DFT results

GdY3Ga4O12 [Pm] by DFT (r2SCAN) => V/N 11 Å^3/atom
Cu2C2N2SeS [P3m1] by DFT (PBEsol) => heat of formation 0.2 eV atom⁻¹
V2B [No. 140] by DFT (LDA) => density of states within about 0.2 eV of the Fermi energy 0.607 states/eV per atom
WS2 [No. 187], under biaxial strain of +1.5% in the (0001) plane, other dimensions fixed by HSE06+D3 => computed E_g 1.5 eV [experiment: WS2 (P-6m2): optical gap 1.97 eV (film, 1 layer, optical absorption edge)]
Ni9AuBi2 [No. 123] by SevenNet-l3i5 (machine-learned potential) (remark: without LO-TO splitting) => ω_max(Γ) 223 cm-1
HNiOCl [Cm], spins parallel by BLYP => V/N 14 Å^3/atom
LaY3Ge2Mo2O16 [No. 5], under biaxial strain of +3% in the (010) plane, other dimensions fixed by MACE-MPA-0 (machine-learned potential) => elastic strain energy 22.04 meV atom⁻¹, average in-plane normal stress (+ tensile, − compressive) 8.421 GPa
MgBe4SSe4 [No. 160], under biaxial strain of +3% in the (10-10) plane, other dimensions fixed by GW (G₀W₀@r2SCAN) => computed smallest direct gap 4.022 eV
Cu3In2Ag [Amm2] by DFT (r2SCAN) => heat of formation 0.1 eV atom⁻¹
L10 FePd by MACE-MPA-0 (machine-learned potential) => heat of formation -0.1 eV atom⁻¹
Y2Ga2Se [No. 166], ε_biax = +3% in the (0001) plane by DFT (r2SCAN) => V/N 23 Å^3/atom
K4Li2AlGaP4 [No. 23], ε_biax = -0.75% in the (001) plane by DFT (r2SCAN) => V/N 23 Å^3/atom